Computed values

Within r2SCAN+rVV10, a Ti atom occupying a Zr lattice site in Hf2S10VZr2 (C2/m) (1 out of 4) (remark: doubtful: it includes the strain energy of another functional's geometry) is found to have a substitution energy of 0.91 eV.
Co2Cu6NiPt7 (P1) was studied in HSE, where its density of states within about 0.4 eV of the Fermi level equals 0.332 states/eV per atom, its spin polarisation near the Fermi level equals -18.27 % and its largest spin moment on one atom equals 2.354 μB.
Within HSE, a Zn atom occupying a Hg lattice site in CdHg3Se3Te (R3m) (1 out of 12) is found to have a substitution energy of -0.94 eV.
Within GGA-PBEsol, a neutral vacancy on the Ga sublattice in Ga2In5Sn4 (C2/m) (relative to the pure elements, supercell of 33 atoms) is found to have a formation energy of 0.12 eV.
Within EV93, Ba2HPPd(010) (P21/m) (6.6 Å thick film) is found to have an ionization potential of 2.29 eV.
Ni5InSn2 (Cmmm) was studied in HSE03, where its density of states within about 0.4 eV of the Fermi level equals 0.425 states/eV per atom.
Neutral antisite Mn on the Pt sublattice in CoMnPtZn (F-43m) (supercell of 32 atoms) was studied in GGA-PBEsol, where its density of states within about 0.4 eV of the Fermi level equals 0.734 states/eV per atom, its spin polarisation near the Fermi level equals 21.66 %, its net spin moment of the cell equals 36.97 μB and its largest spin moment on one atom equals 3.128 μB.
As measured, TaNO (P21/c) has a volume of 10.66 Å³/atom (diffraction). Within GGA-PBEsol, TaNO (I41md) is found to have a volume of 13.0 Å³/atom.
Within MACE-MPA-0 (machine-learned potential), a neutral vacancy on the W sublattice (site 1 of 3) in Se2W (P-6m2) (36-atom host supercell, Se-rich regime) (remark: doubtful: it includes the strain energy of another functional's geometry) is found to have a formation energy of 1.18 eV.
A neutral C interstitial defect in Nb14PtW (Cmmm) (supercell of 32 atoms) was studied in r²SCAN, where its largest shift of a host atom equals 0.374 Å.
B4Mn2Ta(010) (Immm) (7.8 Å thick film) was studied in vdW-DF2 (remark: doubtful: it includes the strain energy of another functional's geometry), where its surface energy equals 2.81 J/m2.
Measurements on Cu2GeO4 (I41/amd) find an ordered moment of 0.89 μB (for Cu, roughly, at 2 K, by neutron diffraction, on a powder). Within HLE17, Cu2GeO4 (C2/c) is found to have a largest spin moment on one atom of 0.571 μB.